DFT results

At the DFT (PBE) level, rock-salt scandium bismuthide shows a volume of 27.8 Å³ per atom.

At the EAM (force field) level, TiCuAl2 (P4/mmm, No. 123) (remark: doubtful: it relaxed to a cell whose proportions differ from the given one's by over 8%) shows a volume of 15.8 Å³ per atom.

At the SevenNet-0 (machine-learned potential) level, L12 ScPd3 (Pm-3m, No. 221) shows a volume of 16.2 Å³ per atom. Experimentally, it has a volume of 15.63 Å³/atom (diffraction).

According to DFT (PBEsol), SiTi3N2 (Amm2, No. 38) has a volume of 13.3 Å³ per atom.

According to DFT (PBE), A15 Nb3Sb has a volume of 18.5 Å³ per atom. In the lab, it shows a volume of 18.19 Å³/atom (diffraction).

According to DFT (PBEsol), WMoSi (F-43m) has a volume of 17.3 Å³ per atom.

At the EAM (force field) level, 4H-Ag (P63/mmc) (started as P63/mmc) shows a volume of 17.1 Å³ per atom. As measured, it has a volume of 18.04 Å³/atom (diffraction).

According to PET-OMAD-S (machine-learned potential), RbK3I4 (Pm-3m, No. 221) has a volume of 44.4 Å³ per atom.

At the Vashishta (force field) level, ZB indium phosphide (under biaxial strain of -0.75% in the (111) plane) shows a volume of 25.0 Å³ per atom. In experiments on unstrained InP (F-43m), the volume is 25.27 Å³/atom (diffraction).

At the DFT (PBEsol) level, LuAuGe (P63mc, No. 186) shows a volume of 19.5 Å³ per atom. In experiments on it, the volume is 19.68 Å³/atom (diffraction).

At the revTPSS level, zinc-blende aluminum arsenide (F-43m, No. 216) shows a volume of 23.0 Å³ per atom. In experiments on AlAs (F-43m), the volume is 22.67 Å³/atom (diffraction).

According to DFT (PBEsol), cubic Laves phase yttrium dialuminide has a volume of 19.8 Å³ per atom.

At the r2SCAN meta-GGA level, MoRuN (P4/nmm, No. 129) shows a volume of 11.4 Å³ per atom.

According to MS2, zinc-blende GaAs (F-43m) (-3% biaxial strain in the (111) plane) has a volume of 21.5 Å³ per atom. In experiments on unstrained GaAs (F-43m), the volume is 22.59 Å³/atom (diffraction).

At the DFT (PBE) level, CsK3F4 (Pm-3m, No. 221) shows a volume of 22.4 Å³ per atom.

At the PET-OMat-S (machine-learned potential) level, AgAuI2 (I4/mcm, No. 140) shows a volume of 28.5 Å³ per atom.

At the DFT (PBEsol) level, zinc-blende ZnSe (pressure: 1.5 GPa) shows a volume of 21.9 Å³ per atom. In experiments on ZnSe (F-43m) at ambient pressure, the volume is 22.76 Å³/atom (diffraction).

At the DFT (PBE) level, Tl (P63/mmc) shows a volume of 31.6 Å³ per atom. In experiments on it, the volume is 28.57 Å³/atom (297 K, diffraction).

According to MACE-MPA-0 (machine-learned potential), TaWMoIr (F-43m) has a volume of 16.0 Å³ per atom.

At the PET-MAD-S 1.6 (machine-learned potential) level, rutile SnO2 (P42/mnm) (-1.5% biaxial strain in the (001) plane) shows a volume of 11.9 Å³ per atom. Measurements on unstrained SnO2 (P42/mnm) find a volume of 11.92 Å³/atom (diffraction).

At the DFT-LDA level, face-centered cubic platinum shows a volume of 14.7 Å³ per atom. Experimentally, Pt (Fm-3m) has a volume of 15.09 Å³/atom (diffraction).

According to SCAN, sodium yttrium sulfide (R-3m, No. 166) (pressure: 0.5 GPa) has a volume of 22.2 Å³ per atom. As measured, NaYS2 (R-3m) at ambient pressure has a volume of 22.49 Å³/atom (302 K, diffraction).

At the r2SCAN meta-GGA level, rock-salt TiN (Fm-3m) shows a volume of 9.5 Å³ per atom. In experiments on TiN (Fm-3m), the volume is 9.49 Å³/atom (diffraction).

At the DFT (PBEsol) level, wurtzite aluminum nitride shows a volume of 10.5 Å³ per atom. When it is measured, the volume is 10.43 Å³/atom (diffraction).